Simulation summary

According to r2SCAN, Hf4N3 (I4/mmm) has a volume per atom of 13 Å^3/atom.
At the r2SCAN level, orthorhombic Ba-Au-Sn compound Ba3Au4Sn4 (#71) shows a volume per atom of 29 Å^3/atom.
At the PBEsol level, Sm2Ti2O7 (Fd-3m) shows a volume per atom of 12 Å^3/atom.
At the r2SCAN level, orthorhombic holmium tungsten carbide HoWC2 (#62) shows a volume per atom of 13 Å^3/atom.
At the r2SCAN+rVV10 level, RhAuBi4 (P4/mmm) shows a volume per atom of 26 Å^3/atom.
At the r2SCAN level, tetragonal Hf-Ni-Zn-Al compound HfNi2ZnAl4 (#139) shows a volume per atom of 14 Å^3/atom.
According to r2SCAN+rVV10, Ag3AsS4 (Pmn21) has a volume per atom of 22 Å^3/atom. Experiment gives it a volume of 22.33 Å³/atom (diffraction).
According to r2SCAN, Zr4N3 (R-3m) has a volume per atom of 14 Å^3/atom.
According to HSE06+D3, Sb16Se21S3 (P-1) has a volume per atom of 25 Å^3/atom.
According to r2SCAN, monoclinic SnGe2O6 (#15) (spin-restricted) has a volume per atom of 13 Å^3/atom.
According to rev-vdW-DF2, monoclinic titanium selenide TiSe3 (#11) has a volume per atom of 21 Å^3/atom.
At the r2SCAN level, trigonal Mg-Ag compound Mg7Ag2 (#164) shows a volume per atom of 20 Å^3/atom.